According to r2SCAN+rVV10, monoclinic RbGe3AsS5 (Cc) has a volume of 24.8 Å³ per atom. At the PBE level, rhombohedral H3B7O9 (R3) shows a volume of 27.8 Å³ per atom. According to PBE, tetragonal Co2Fe3MnSi2 (P-4m2) has a volume of 11.0 Å³ per atom. According to PBE, trigonal Nd2O2Te (P-3m1) has a volume of 21.5 Å³ per atom. When Nd2O2Te (I4/mmm) is measured, the volume is 20.75 Å³/atom (diffraction). According to PBE, TiFeH6 (P63mc) has a volume of 6.5 Å³ per atom. According to r²SCAN, orthorhombic Pt2Er6CaPo2 (Imm2) has a volume of 27.8 Å³ per atom. According to r2SCAN+rVV10, cubic PtBr4 (I-43m) has a volume of 27.6 Å³ per atom. At the HSE06 level, orthorhombic Mn4KNCl6 (Pma2) shows a volume of 25.1 Å³ per atom. According to r2SCANh, monoclinic Ti2Lu5LiO12 (Cc) has a volume of 11.4 Å³ per atom. According to PBE, KSnP (P63mc) has a volume of 30.4 Å³ per atom. According to r²SCAN, MnIr4 (I4/m) has a volume of 14.0 Å³ per atom. According to PBE, α-BiB3O6 (C2) has a volume of 12.4 Å³ per atom. Measurements on it find a volume of 11.13 Å³/atom (diffraction).